compound  symmetry  theory  result  lab value
GeMo2O7  P21/c  r2SCAN+rVV10  ΔE_f -2.03 eV/atom  -
LiO3  Cmcm  r2SCAN+rVV10  cell volume per atom 9.5 A^3/atom  LiO3 (Imm2): volume = 9.78 Å³/atom (diffraction)
HfNbMn3Ge  P63mc  r²SCAN  density ρ 9.28 g/cm^3; formation energy ΔE_cp relative to the most competing phases 62 meV per atom; atomisation energy per atom 4.68 eV/atom; electronic density of states at the Fermi level N(E_F) 0.62 per eV per atom  -
Ti5VCrBi  R3m  GGA-PBEsol  density ρ 7.12 g/cm^3; formation energy ΔE_cp relative to the most competing phases 152 meV per atom; electronic density of states at the Fermi level N(E_F) 1.21 per eV per atom  -
Mg2Be2ON2  R-3m  the RPA on the bulk modulus (on r2SCAN's orbitals)  random phase approximation (RPA) bulk modulus B 189 GPa  -
ZrTiO4  Cmmm  r²SCAN  elastic shear modulus 108 GPa; Young modulus 278 GPa  ZrTiO4 (alloy, Pbcn): Young's modulus = 161 GPa (impulse excitation on ceramics of several porosities)
Ba3SbI3  Pm-3m  HSEsol  ΔE_f -1.78 eV/atom  -
Cs3SmSb2  P-43m  r2SCAN+rVV10  cell volume per atom 55.0 A^3/atom  -